GGA-PBE predicts that NaCuMgTe2 [P-4m2] has an electron effective mass of 0.13 m_e. GGA-PBEsol predicts that ordered Ba0.5Sr0.5PbO3 [Imm2] has a volume of 15.2 Å³/atom. GGA-PBE predicts that PtNi3 [Pmmm] has a volume of 12.2 Å³/atom. GGA-PBEsol predicts that In2GaP2Sb [P3m1] has a shear modulus (Hill average) of 31.65 GPa, a Young's modulus (Hill average) of 80.94 GPa, an elastic constant C11 of 110.2 GPa, an elastic constant C12 of 40.42 GPa, an elastic constant C13 of 32.39 GPa and an elastic constant C33 of 117.8 GPa. HSE06@PBE gives HfSn2GeO8 [Cmm2] (uniaxial strain ε = +3% along [100]) a computed band gap of 3.62 eV. optB88-vdW gives Cu2ClBr [P3m1] a volume of 21.7 Å³/atom. r²SCAN gives TaVN2 [P3m1] (ε = -3% along [0001], all other strain components zero) a density of states within about 0.4 eV of the Fermi level of 0.518 states/eV per atom and a uniaxial stress, positive in tension of -21.00 GPa. PET-OMat-S (machine-learned potential) predicts that ordered Mg0.75Zn0.25O [Pmm2] (+0.75% (010) biaxial strain) has a volume of 11.6 Å³/atom. rev-vdW-DF2 predicts that ordered W0.25Mo0.75S1.5Te0.5 [Imm2] (+1.5% (010) biaxial strain) has a volume of 20.6 Å³/atom. MACE-MPA-0 (machine-learned potential) gives TiNi2Au [Fm-3m] a volume of 13.7 Å³/atom. SevenNet-l3i5 (machine-learned potential) predicts that BaTiO3 [Amm2] (-2.4% biaxial strain in the (100) plane) has an energy relative to the unstrained cell of 6.228 meV/atom and a mean in-plane stress, positive in tension of -3.366 GPa. GGA-PBEsol gives a sheet of SnS2 (+2% uniaxial strain along a shortest lattice vector) an energy relative to the unstrained cell of 2.940 meV/atom and a uniaxial stress, positive in tension of 1.309 N/m. GW (G0W0@PBE) gives cubic calcium zirconate [Pm-3m] a computed smallest direct gap of 5.317 eV. GGA-PBEsol gives Mg4NSbI2 [I-4m2] (remark: doubtful) a density of states within about 0.2 eV of the Fermi level of 0.040 states/eV per atom. GGA-PBE gives Ti4V2CN [P-3m1] (same cell size and shape as Ti4Al2CN) a density of states within about 0.2 eV of the Fermi level of 1.211 states/eV per atom. LDA predicts that AlB7N8 [Imm2] (at p = 1.5 GPa) has a volume of 8.8 Å³/atom. PET-MAD-S 1.6 (machine-learned potential) gives Zn3PAs [Cmme] a volume of 19.0 Å³/atom. SevenNet-0 (machine-learned potential) gives stishovite (SiO2) [P42/mnm] a shear modulus (Hill average) of 207.6 GPa, a Young's modulus (Hill average) of 509.2 GPa, an elastic constant C11 of 443.5 GPa, an elastic constant C12 of 219.2 GPa, an elastic constant C13 of 201.6 GPa and an elastic constant C33 of 707.3 GPa. When it is measured, the shear modulus is 220 GPa (stishovite, 298 K, Voigt-Reuss-Hill average), the Young's modulus is 536.2 GPa (stishovite), the C11 is 453 GPa (stishovite (rutile structure), 298 K), the C12 is 207 GPa (stishovite, Brillouin scattering), the C13 is 203 GPa (stishovite (rutile structure), 298 K) and the C33 is 762 GPa (single crystal, Brillouin scattering). r²SCAN predicts that ordered TiW0.5Mo0.5Al6 [P4/mmm] has a density of states within about 0.4 eV of the Fermi level of 0.278 states/eV per atom. LDA gives AgCu2Ni [F-43m] (same cell size and shape as AgCu2Al) a magnetic moment of 0.00 μB/atom. SevenNet-l3i5 (machine-learned potential) gives B2 VRu (remark: without LO-TO splitting) a highest zone-center phonon of 48 cm-1. r²SCAN+rVV10 gives B2NP [P-6m2] a lowest optical phonon at the zone centre (negative if imaginary) of -202.7 cm⁻¹. MACE-MPA-0 (machine-learned potential) gives ordered Ta0.5Nb1.5AsBi [Pmm2] (uniaxial strain ε = +3% along [001]) an energy relative to the unstrained cell of 3.823 meV/atom and a uniaxial stress, positive in tension of 1.956 GPa. SevenNet-0 (machine-learned potential) gives Eu2TeSe [R-3m] a formation energy of -1.87 eV/atom.